First-principles data

With HSE06, we obtain for RhPt3Zn4 (space group P4/mmm) (+4.5% shear strain between [100] and [001]) a calculated electronic band gap of 0.00 eV.
Calculations on NaAlPH (space group P63mc) (at 7.5 GPa) with r2SCAN0 yield a calculated electronic band gap of 3.74 eV.
With HSE06, we obtain for In2Al5As4Sb3 (space group R3m) a calculated electronic band gap of 0.43 eV.
Calculations on HfSnS2Te2 (space group P3m1) (+3% uniaxial strain along [11-20], other dimensions held) with HISS yield a calculated electronic band gap of 0.00 eV.
With MGGAC, we obtain for CsZn4P2As (space group P4/mmm) (on the lattice of CsCd4P2As) a calculated electronic band gap of 0.00 eV.
With HSEsol+SOC, we obtain for In4BAs3Sb2 (space group Cm) a calculated electronic band gap of 0.28 eV.
With HSE06+D3(BJ), we obtain for HfTi2Te6 (space group P-31m) (-3% biaxial strain in the (0001) plane) a calculated electronic band gap of 0.00 eV.
In experiments on unstrained Hf2Ge (I4/mcm), the band gap is 0 eV (metallic, no gap). With r2SCAN+SOC, we obtain for Hf2Ge (space group I4/mcm) (-0.5% uniaxial strain along [110]) a calculated electronic band gap of 0.00 eV.
With HSE06, we obtain for ZnIn2TiO6 (space group R3) a calculated electronic band gap of 4.00 eV.
Calculations on TiRu2Al3 (space group P4/mmm) with HISS yield a calculated electronic band gap of 0.00 eV.
With DD-RSH-CAM, we obtain for Zr2N2Se (space group C2/m) a calculated electronic band gap of 1.17 eV.
In experiments on Al0.8In0.2N (alloy, P63mc), the band gap is 4.24 eV (film, along c, 300 K, spectroscopic ellipsometry). Calculations on InAl4N5 (space group Imm2) (-3% biaxial strain in the (001) plane) with M05-2X yield a calculated electronic band gap of 6.60 eV.